BN (space group Fmm2) was studied in DFT-LDA, where its theoretical E_gap equals 3.28 eV. In experiments on BN (hexagonal, P63/mmc), the band gap is 6.0 eV.
Within DFT (PBEsol), Fe5Co2PtNi2 (space group P4/mmm) (at 6 GPa) is found to have a density of states within about 0.2 eV of the Fermi energy of 1.119 states/eV per atom, a DOS spin polarization near EF of -72.22 % and a highest spin magnetic moment among all atomic sites of 2.881 μ_B.
Within PBE+D3(BJ), MoReS3Te (space group P3m1) (-0.5% (0001) biaxial strain) is found to have a density of states within about 0.2 eV of the Fermi energy of 0.335 states/eV per atom, a strain energy Es of 0.684 meV/atom and an avg. in-plane stress (+ = tension) of -1.196 GPa.
Within DFT (PBEsol), the lithium carbide LiC (space group Immm) (under biaxial strain of +3% in the (010) plane, other dimensions fixed) is found to have a theoretical minimum direct energy gap of 3.515 eV.
CoNiSi4 (space group P4/mmm) (+2% biaxial strain in the (001) plane) was studied in DFT (PBEsol), where its lattice strain Δd/d0 of the (001) planes equals -2.248 %.
the zinc selenide ZnSe (+3% (111) biaxial strain) was studied in PBE+D3(BJ), where its volume equals 23.5 Å³ per atom. In experiments on unstrained ZnSe (F-43m), the volume is 22.55 Å³/atom (diffraction).
ordered CdSe0.25Te0.75 (space group P-4m2) was studied in DFT (PBE), where its theoretical E_gap equals 0.51 eV.
Within MACE-MPA-0+D3(BJ) (machine-learned potential), the yttrium aluminum oxide YAl3O6 (space group R3) is found to have a shear modulus (VRH average) of 102.7 GPa, a VRH Young's modulus of 261.6 GPa, an elastic modulus C11 of 375.0 GPa, an elastic modulus C12 of 155.5 GPa, an elastic modulus C13 of 98.22 GPa and an elastic modulus C33 of 305.1 GPa.